r2SCAN+rVV10 gives MgSc$_2$HfO$_6$ (R3) (remark: doubtful) a hole effective mass (harmonic mean over directions) of 1.404 m_e. PBEsol gives FrBrCl (C2/m) (at 4 GPa) (remark: without LO-TO splitting) a highest Γ-point phonon frequency of 269 cm-1. PET-MAD-S 1.6 (machine-learned potential) predicts that CuGa$_3$Bi$_2$Te$_2$ (P$\bar{4}$m2) has a formation energy of -0.2 eV atom⁻¹. PBEsol predicts that Ag$_2$ZnHfTe$_4$ (I$\bar{4}$) (remark: without LO-TO splitting) has a highest Γ-point phonon frequency of 186 cm-1. r2SCAN gives KHTe (P2$_1$/m) a volume per atom of 31 Å3/atom. LDA (VWN) gives Cd$_5$Sn$_3$Se$_8$ (R$\bar{3}$m) ((0001)-plane biaxial strain: +3%) a near-Fermi-level density of states (DOS, window half-width ≈ 0.4 eV) of 0.162 states/eV per atom. PET-OMat-S (machine-learned potential) predicts that LaNiGe (P-6m2) (remark: without LO-TO splitting) has a highest Γ-point phonon frequency of 227 cm-1. PET-MAD-S 1.6 (machine-learned potential) gives KBeP (P$\bar{6}$m2) a bulk modulus of 50 GPa. PBEsol gives LaInSe2 (Amm2) (remark: doubtful: the k-mesh, or the interpolation on it, may be too coarse) an isotropically averaged linear thermal expansion coefficient (TEC) at 300 K of 15.65 10⁻⁶/K and a Grüneisen constant γ at 300 K of 1.891. MACE-MPA-0 (machine-learned potential) predicts that PbGe$_3$ (R$\bar{3}$m) has an elastic tensor component C$_{44}$ of 11.46 GPa, a Poisson's ratio (Hill) of 0.339, a longitudinal wave velocity of the polycrystalline aggregate of 3.317 km s⁻¹, a transverse wave speed c$_T$ in a polycrystalline solid of 1.637 km s⁻¹ and a Debye temperature from elastic constants of 180.8 K. WC predicts that Li3ClI2 (Imm2) has a hole effective mass (harmonic mean over directions) of 1.066 m_e, a G$_H$ of 4.79 GPa, an E$_{VRH}$ of 13.26 GPa, a Poisson's ratio (Hill) of 0.385 and a longitudinal wave velocity of the polycrystalline aggregate of 2.884 km s⁻¹. MACE-MPA-0 (machine-learned potential) gives Mg$_2$Hg$_2$ZnS$_5$ (R3m) ((11$\bar{2}$0)-plane biaxial strain: -0.75%) (remark: without LO-TO splitting) a highest Γ-point phonon frequency of 359 cm-1. r2SCAN predicts that cubic InN ((001)-plane biaxial strain: -1.2%) (remark: without LO-TO splitting) has a highest Γ-point phonon frequency of 473 cm-1. As measured, InN (F-43m) has a highest zone-centre phonon of 457 cm⁻¹ (film, Raman scattering). evGW0@PBEsol predicts that RbYSSe (R3m) has a calculated bandgap energy of 3.6 eV. r2SCAN predicts that Rb$_4$Br$_2$IClF$_4$ (Amm2) (lattice fixed to that of Cs$_4$Br$_2$IClF$_4$) has a wavenumber of the lowest-lying optical phonon at the Brillouin zone centre (negative if imaginary) of -36.09 cm-1, an orientationally averaged electronic relative permittivity ε$_r$,∞ of 2.410 and a directionally averaged long-wavelength refractive index of 1.552. PBEsol predicts that ZnSnPAs (I2$_1$2$_1$2$_1$) (remark: without LO-TO splitting) has a highest Γ-point phonon frequency of 322 cm-1.